## SrCuTeF in P4/nmm, #129, +2.4% uniaxial strain along [100], other dimensions held
r2SCAN meta-GGA results
static dielectric constant: 13.4

## AlSbO4 in P2/c, on the lattice of AlVO4
r2SCAN meta-GGA results
static dielectric constant: 9.9
expt.: unstrained AlSbO4 (P42/mnm): static permittivity 6.3 (ceramic, at 4 GHz)

## calcium thallium iodide CaTl$_{2}$I$_{4}$ in C2/m, #12, at 3 GPa
DFT (PBEsol) results
static dielectric constant: 15.8

## Mg$_{2}$HgZnTe$_{3}$Se in Pm, #6
r2SCAN meta-GGA results
remark: doubtful
static dielectric constant: 11.0

## LiTiNO in Pmmn, #59
DFT (PBEsol) results
remark: doubtful
static dielectric constant: 116.0

## Ca$_{2}$H$_{2}$BrI in P4mm, #99, on the lattice of Sr2H2BrI
DFT-LDA results
static dielectric constant: 14.8

## SiO$_{2}$ in C2, #5, -1.5% uniaxial strain along [100]
r2SCAN meta-GGA results
static dielectric constant: 3.3
expt.: unstrained SiO2 (amorphous, fused quartz): static permittivity 3.9 (at 1 MHz)

## α-cristobalite GeO2 in P41212, +3% biaxial strain in the (110) plane, other dimensions held
r2SCAN meta-GGA results
static dielectric constant: 5.1
expt.: unstrained GeO2 (P42/mnm): static permittivity 14.5 (single crystal, in the basal plane, infrared reflectance)